DFT results

BEEF-vdW predicts that Ba3InS4Cl [I4/mcm] has an a-axis lattice constant of 8.497 Å and a lattice parameter c of 14.617 Å. In experiments on it, a = 8.361, c = 14.381 Å (296 K, diffraction).

OFR2 gives rock-salt silver fluoride an a-axis lattice constant of 4.885 Å. In the lab, it shows a = 4.93 Å (NaCl type).

LAK predicts that Cs3Bi2I6Cl3 [#164] has an a-axis lattice constant of 8.394 Å and a lattice parameter c of 10.174 Å. As measured, it has a = 8.244, c = 10.034 Å (trigonal layered <111> halide perovskite, 300 K, synchrotron powder XRD refinement).

OFR2 gives Zn2P2S6 (zinc phosphorus trisulfide) [#12] an a-axis lattice constant of 5.932 Å, a lattice parameter b of 10.279 Å, a lattice parameter c of 6.849 Å and a β of 106.57 deg. In the lab, Zn2P2S6 (C2/m) shows a = 5.97 Å (on the paper's own axes).